Formula  Space group  Case  Functional  Remark  V/N [Å3/atom]  lab value
NiGe (nickel germanide)  C2/m  -  PBEsol  -  13.1  NiGe (Pnma): volume = 13.40 Å³/atom (diffraction)
MgBe₂Zn₂S₅  R3m  R3m site ordering, fraction of unlike pairs = 30%  r2SCAN  -  18.1  -
ScSiS3  P-31m  -  PET-OMAD-S+D3(BJ) (machine-learned potential)  -  19.5  -
LaY₃Hf₄O₁₄  R3̄m  -  r2SCAN  -  13.2  -
rutile-type zirconium dioxide  -  -  rigid-ion Morse (force field)  -  12.8  ZrO2 (P21/c): volume = 11.72 Å³/atom (diffraction)
Na₂H₁₁PO₈  Pmn2₁  -  r2SCAN+D3(BJ)  -  9.2  volume = 9.40 Å³/atom (diffraction)
SnGaF5  Immm  -  PBEsol  -  15.9  -
SiO₂ (silica)  I4₁/amd  -  r2SCAN-L  -  8.6  SiO2 (P3121): volume = 12.58 Å³/atom (diffraction)
MgS (magnesium sulfide)  Cmcm  -  rVV10  -  20.4  MgS (Fm-3m): volume = 17.61 Å³/atom (diffraction)
VCrIr6  P4/mmm  -  LDA  -  13.3  -
Y7Ni2TeSe  Imm2  +0.5% uniaxial strain along [001]  r2SCAN  -  25.7  -
Ce2PdIn8  P4/mmm  +3% uniaxial strain along [100]  PET-OMat-S (machine-learned potential)  -  25.6  -
Ca₃SiO  Pnma  at 1.5 GPa  r2SCAN  -  20.4  Ca3SiO (Pnma) at ambient pressure: volume = 20.98 Å³/atom (diffraction)
A15 triniobium tin  Pm3̄n  +1% (001) biaxial strain  MACE-MPA-0 (machine-learned potential)  -  19.3  unstrained Nb3Sn (Pm-3n): volume = 18.33 Å³/atom (diffraction)
AlBiSe  P2₁/m  -  r2SCAN+D3(BJ)  -  29.8  -
chalcopyrite CdGeAs2  I-42d  at 2 GPa  PBEsol+D3  -  23.7  -
Ta₈Nb₂Pd  C2/m  ε_[010] = +1.6%, uniaxial  PBEsol  -  17.4  -
Hf₃Zr₂N₄  C2/m  -  r2SCAN  -  13.0  -
MgZn₂Cl₆  C2/m  -  rVV10  -  21.9  -
Mo₆Ni₇  R3̄m  ε_[11̄00] = +1%, uniaxial  PET-OMAD-S (machine-learned potential)  -  12.5  -
Sc₄CoZnAlGa  R3m  -  r2SCAN  -  18.2  -
Sc3As2Bi  P63/mmc  -  PBEsol  -  21.8  -
Zr₃NbGa₂C₂  P3̄m1  P3̄m1 site ordering, fraction of unlike pairs = 17%  PBEsol  -  15.9  -
Ca₂RhZnO₆  C2/m  at 10 GPa  PBEsol  -  10.7  -
CeCo₃B₂  P6/mmm  -  r2SCAN  -  10.9  volume = 11.23 Å³/atom (diffraction)
NiGe2  Cmce  -2% biaxial strain in the (010) plane  PBEsol  -  14.3  -
Pb₂SnS₃  Pmmn  -  HSE06  -  26.8  -
Mo₂TaSe₂Te₄  P3m1  -  r2SCAN+rVV10  -  25.3  -
TaOI₃ (tantalum oxytriiodide)  C2/m  -  rev-vdW-DF2  -  31.0  -
CoAuAgIn  F4̄3m  -  r2SCAN  not the ground state  17.0  -
TiPt6Ge6  P6/mmm  -  r2SCAN  -  16.7  -
TiMn₂Se₆  P3̄m1  at 2 GPa  r2SCAN+rVV10  -  20.3  -